Calculated properties

| formula | space group | system | theory | result | experiment |
|---|---|---|---|---|---|
| PdPt3Si4Zn2 | C2, monoclinic | - | r2SCAN+SOC | electronic DOS in a window of about ±0.4 eV centered on the Fermi energy 0.266 states/eV per atom; enthalpy of mixing ΔH_mix from the C2/m end members ZnPt2Si2 and ZnPd2Si2 -4.204 meV atom⁻¹ | - |
| 1T-Se2Ti | - | -1.2% [1-100] uniaxial strain | HSE06+D3(BJ) | theoretical band gap 0.0 eV | unstrained Se2Ti (1T, normal state (1x1x1), P-3m1): band gap 0.08 eV (300 K, ARPES) |
| Co2HfV | P4/mmm, tetragonal | - | r2SCAN-L | cell volume per atom 14 Å³ per atom | - |
| AuInTe4 | C2/m, monoclinic | - | PBEsol | cell volume per atom 28 Å³ per atom | - |
| Ga2S4Sr | I422, tetragonal | - | optB88-vdW | cell volume per atom 24 Å³ per atom | - |
| Ag2Cl6Zr | R-3, rhombohedral | under biaxial strain of +2% in the (0001) plane, other dimensions fixed | PET-MAD-S 1.6+D3(BJ) (machine-learned potential) | strain energy 2.722 meV atom⁻¹; mean biaxial stress (tension positive) 0.811 GPa | - |
| Al3As7Ga2In2 | R3m, rhombohedral | - | r2SCAN | cell volume per atom 24 Å³ per atom | - |
| SrAuZn2Ge | I4mm | on the lattice of CaAuZn2Ge | HISS | theoretical band gap 0.0 eV | - |
| CoPt2Ni | P2/m | - | HSE12 | net magnetic moment μ 0.9 μB per atom | - |
| GaNiZn | P4_2/mmc, tetragonal | - | r2SCAN | ΔHf -0.3 eV atom⁻¹ | - |
| Hf3Sb4Y4Zr | C2/m, monoclinic | - | HSE06 | electronic DOS in a window of about ±0.4 eV centered on the Fermi energy 0.750 states/eV per atom; enthalpy of mixing ΔH_mix from the I4/mmm end members YZrSb and YHfSb -2.081 meV atom⁻¹ | - |
| AlIr2YZr | I-4m2, tetragonal | - | PBEsol | theoretical band gap 0.0 eV | - |
| GeSe2 | R-3m, rhombohedral | - | rVV10 | electronic DOS in a window of about ±0.2 eV centered on the Fermi energy 0.563 states/eV per atom; Fermi velocity averaged over the Fermi surface 4.306 10⁵ m/s | - |
| Mo9NbW2 | Immm, orthorhombic | - | AM05 | electronic DOS in a window of about ±0.4 eV centered on the Fermi energy 0.584 states/eV per atom | - |
| RhTi3 | Pm-3n, cubic | - | LAK | cell volume per atom 16 Å³ per atom | - |
| Ir3Li3Si2SnTi3 | Imm2, orthorhombic | - | r2SCAN+D3(BJ)-ATM | ω_max(Γ) of the simulation cell 493.2 cm-1; enthalpy of mixing ΔH_mix from the F-43m end members LiTiIrSn and LiTiIrSi 12.95 meV atom⁻¹ | - |